First-principles data

compound; space group; case; theory; result; observed
Mg(ClO4)2; I-4m2; -; r2SCAN+rVV10; energy of formation -0.51 eV/atom; Mg(ClO4)2 (P21/c): formation enthalpy = -588.3 kJ/mol (298 K)
hafnium nickel silicide HfNiSi3; Cmmm; -; r²SCAN; energy of formation -0.54 eV/atom; -
calcium palladium arsenide Ca3Pd4As4; Pmmm; -; r²SCAN; "density 6.37 g/cm³; energy above competing phases -6 meV/atom; cohesive energy 4.07 eV/atom; states at Fermi level 0.34 per eV per atom"; -
Co3Pt intermetallic; I4/mmm; -; r²SCAN; energy of formation -0.07 eV/atom; -
BaAgSn; P63/mmc; -; r²SCAN; "largest atomic moment 0.05 μB; magnetisation 0.03 T; size of the spin polarisation at Fermi level 60 %"; -
CsV2HS2; P-3m1; -; r2SCAN+rVV10; "largest atomic moment 2.15 μB; magnetisation 0.00 T; lead of parallel spins over the best other order -57 meV per magnetic atom"; -
magnesium cobalt selenide MgCoSe2; P-4m2; -; r²SCAN; net moment 0.00 μB/atom; -
palladium platinum iodide PdPtI4; P21; -; HSE06+D3; calculated band gap 1.62 eV; -
KFeMo2O8; P-3m1; gap: HSE06, wavelength: 589, thickness: 500; r2SCAN+U with independent particles and HSE06's gap, at long wavelengths; "long-wave refractive index by independent particles 1.93; long-wave birefringence by independent particles 0.019"; -
aluminum rhodium oxide Al3RhO6; C2; -; r2SCAN+rVV10; energy of formation -2.72 eV/atom; -
As2SeS2; Cm; -; r²SCAN; volume 29.6 Å³/atom; -
XeKr; Fm-3m; -; PBE; volume 95.7 Å³/atom; -
KAlH4; I41/a; -; r²SCAN; electronic permittivity by r2SCAN 2.61; -
AgAu2SI; P4/nmm; -; r2SCAN+rVV10; energy of formation -0.06 eV/atom; -
Co2O(PO4); P1; -; r2SCAN+U; "density 4.24 g/cm³; energy above competing phases 158 meV/atom"; -
barium zinc fluoride BaZnF4; I41/a; -; HSE06; volume 16.9 Å³/atom; BaZnF4 (Cmc21): volume = 14.79 Å³/atom (50 K, diffraction)
half-Heusler MnPtSn; F-43m; -; r2SCAN+rVV10; volume 19.7 Å³/atom; volume = 20.48 Å³/atom (diffraction)
KVWCl6; P1; -; r2SCAN+U+rVV10; energy of formation -1.50 eV/atom; -
neodymium antimonide Nd5Sb3; P63/mcm; -; PBE; volume 30.8 Å³/atom; -
Zr3N3I2Cl2; P1; -; r2SCAN+rVV10; net moment 0.00 μB/atom; -
NbReGa8; Pm-3m; -; r²SCAN; volume 20.2 Å³/atom; -
lithium iron fluoride LiFe2F6; R3; -; r²SCAN; "largest atomic moment 3.74 μB; magnetisation 0.00 T; size of the spin polarisation at Fermi level 0.0 %"; -
europium cadmium bromide EuCdBr4; P2/m; -; r2SCAN+rVV10; volume 32.0 Å³/atom; -
Mg5PbBi2 intermetallic; P-3m1; compare: mixture; PBE; "volume in PBE 28.88 Å³ per atom; formation energy in PBE -0.138 eV per atom"; -